First-principles data

Measurements on Cd5(BO3)3F (Cm) find a volume of 12.13 Å³/atom (293 K, diffraction).
Task: estimate the r²SCAN result for monoclinic Cd5(BO3)3F in Cm, no. 8.
Answer: volume 12.0 Å³/atom

When Cu2HgI4 (α, tetragonal) is measured, the density is 6.116 g/cm³.
Q: What does r²SCAN give for Cu2HgI4 in I-4?
A: The density is 5.89 g/cm³, the energy above competing phases is -6 meV/atom and the cohesive energy is 2.17 eV/atom.

Task: estimate the r²SCAN result for orthorhombic Rh2MnSi in Pnma, no. 62.
Answer: shear modulus 60 GPa and Young's modulus 162 GPa

Q: What does r²SCAN give for tetragonal NbGaAl6 in P4/mmm, no. 123?
A: The volume is 16.0 Å³/atom.